With DFT (LDA), we obtain for Mg2GeSiN4 (Pc) (+2% uniaxial strain along [100], other dimensions held) a ⟨d<sub>NN</sub>⟩ of 1.857 angstrom, a shortest Si nearest-neighbour distance of 1.749 angstrom and a maximum distance from Si to its first-shell neighbors of 1.770 angstrom.
Calculations on monoclinic La<sub>3</sub>Re<sub>2</sub>O<sub>10</sub> (C2/m, No. 12) (-2.25% biaxial strain in the (001) plane) with DFT (PBE) (remark: doubtful: the average over energy may be far from the value at the Fermi level itself, and can even change the other way) yield an electronic density of states near the Fermi level (within about 0.4 eV) of 0.192 states/eV per atom.
Calculations on monoclinic TiZrO<sub>4</sub> (Pc, No. 7) with DFT (r2SCAN) (remark: doubtful) yield a harmonic average of the effective mass of holes over crystal directions of 2.843 mₑ.
With HSE06+D3(BJ), we obtain for a nanosheet of Al<sub>2</sub>NCl (+3% biaxial strain in its plane) a calculated bandgap energy of 3.49 eV.
Calculations on Sn2Si (Imma) with SCAN yield a calculated bandgap energy of 0.00 eV.
With SevenNet-l3i5 (machine-learned potential), we obtain for tetragonal TiTaMo<sub>6</sub> (P4/mmm, No. 123) (+2% uniaxial strain along [100]) a volume of 16.2 Å³ per atom.
With DFT (PBEsol), we obtain for tetragonal FeCu (P4/mmm, No. 123) a magnetic moment per atom of 1.22 μB/atom. As measured, FeCu (alloy, Fm-3m) has a saturation moment per atom of 1.162 μB (0 K, saturation magnetization).
With DFT (LDA), we obtain for rhombohedral GaInAsBi (R3m, No. 160) a bulk modulus of 51 GPa.
With DFT (PBE), we obtain for rhombohedral AgCuCl<sub>2</sub> (R3m, No. 160) a formation energy per atom of -0.42 eV atom⁻¹.
With DFT (r2SCAN), we obtain for monoclinic Pb<sub>2</sub>SeTe (Pm, No. 6) (+3% biaxial strain in the (010) plane, other dimensions held) a harmonic average of the effective mass of holes over crystal directions of 0.227 mₑ and an average in-plane stress (σ<sub>xx</sub> + σ<sub>yy</sub>)/2 (tensile > 0) of 1.934 GPa.
With DFT (r2SCAN), we obtain for Sc2GeHfO7 (Cm) (+1% biaxial strain in the (001) plane) an electron band mass of 1.78 mₑ.
Calculations on Mg2Zn3S4Se (R3m) with DFT (PBEsol) yield a formation energy per atom of -1.01 eV atom⁻¹.
With optB88-vdW, we obtain for orthorhombic Ta<sub>2</sub>Mo<sub>2</sub>Ge<sub>3</sub>Si<sub>5</sub> (Amm2, No. 38) a formation energy per atom of -0.11 eV atom⁻¹.
With AM05, we obtain for monoclinic HfNb<sub>2</sub>TiO<sub>8</sub> (Pm, No. 6) (at 8 GPa) a calculated bandgap energy of 0.00 eV.
With DFT (PBEsol), we obtain for delafossite CuRhO<sub>2</sub> (R-3m, No. 166) (+0.75% shear strain between [0001] and [1-100]) (remark: doubtful) an ε<sub>∞</sub> (isotropic average) of 12.01 and a zero-frequency electronic refractive index (directional average) of 3.465.
Calculations on tetragonal GeSb<sub>2</sub>Se<sub>4</sub> (I-4m2, No. 119) (at 6 GPa) with DFT (LDA) yield a volume of 22.9 Å³ per atom.
With PBE+U, we obtain for trigonal ScInV<sub>2</sub>O<sub>8</sub> (P-3m1, No. 164) a max. atomic spin moment m<sub>s</sub> of 0.000 Bohr magnetons.
Calculations on hexagonal TaAs<sub>2</sub> (P6<sub>2</sub>22, No. 180) with r2SCAN+SOC yield an electronic density of states near the Fermi level (within about 0.2 eV) of 0.496 states/eV per atom.
Calculations on Li2PtH4 (I4/mmm) with DFT (PBE) yield a volume of 9.6 Å³ per atom.
With DFT (PBE), we obtain for orthorhombic KNaNiF<sub>4</sub> (Fmm2, No. 42) (remark: doubtful) an electron band mass of 8.57 mₑ.
With DFT (PBEsol), we obtain for tetragonal ScAlN<sub>2</sub> (P-4m2, No. 115) an elastic modulus C<sub>13</sub> of 144.1 GPa, an elastic modulus C<sub>33</sub> of 226.9 GPa, an elastic modulus C<sub>44</sub> of 69.92 GPa, a VRH Poisson's ratio of 0.346, an aggregate compressional wave velocity V<sub>P</sub> of 8.556 km/s and a transverse elastic wave velocity in the polycrystal of 4.148 km/s.
Calculations on tetragonal InSnTe<sub>2</sub> (P4/mmm, No. 123) with DFT (LDA) (remark: without LO-TO splitting) yield an ω<sub>max</sub>(Γ) of 106 1/cm.
Calculations on hexagonal RhBi (P6<sub>3</sub>/mmc, No. 194) (on the lattice of PtBi) with DFT (PBE) yield a ρ<sub>0λ</sub> within the basal plane of 8.823 10⁻¹⁶ Ω m² and a ρ<sub>0λ</sub> along c of 9.960 10⁻¹⁶ Ω m².
Calculations on tetragonal InGa<sub>2</sub>B<sub>2</sub>As<sub>5</sub> (I-4m2, No. 119) (on the lattice of InGa2B2P5) with PBE0 yield a calculated bandgap energy of 1.49 eV.
With PET-OMat-S+D3(BJ) (machine-learned potential), we obtain for rutile SnO<sub>2</sub> (P4<sub>2</sub>/mnm, No. 136) (+3.6% biaxial strain in the (001) plane) a minimum optical phonon frequency ω<sub>min</sub> at the Γ point (imaginary modes negative) of 141.1 1/cm.
Calculations on Sc3AlN4 (P-43m) with DFT (PBEsol) yield a volume of 13.3 Å³ per atom.
Calculations on tetragonal Na<sub>4</sub>Mn<sub>4</sub>PAs<sub>3</sub> (P4mm, No. 99) (-0.8% biaxial strain in the (100) plane) with DFT (LDA) yield a max. atomic spin moment m<sub>s</sub> of 3.673 Bohr magnetons.
With revPBE, we obtain for Hf2MoCN2 (P3m1) (-1% biaxial strain in the (0001) plane) a calculated bandgap energy of 0.00 eV.
With rSCAN, we obtain for hexagonal NbAl (P-6m2, No. 187) an electronic density of states near the Fermi level (within about 0.2 eV) of 0.577 states/eV per atom and a ⟨v<sub>F</sub>⟩ of 5.289 10⁵ m/s.
Calculations on rhombohedral BiGaS<sub>3</sub> (R3c, No. 161) (at 0.5 GPa) with DFT (PBEsol) (remark: doubtful) yield an electron band mass of 0.93 mₑ.
With DFT (LDA), we obtain for tetragonal NiSi<sub>2</sub> (I4/mcm, No. 140) (+1.6% biaxial strain in the (001) plane) an electronic density of states near the Fermi level (within about 0.2 eV) of 0.334 states/eV per atom, a strain energy of 7.494 meV atom⁻¹ and an average in-plane stress (σ<sub>xx</sub> + σ<sub>yy</sub>)/2 (tensile > 0) of 5.997 GPa.
With DFT (PBE), we obtain for CuTaO3 (Cmcm) a formation energy per atom of -1.97 eV atom⁻¹.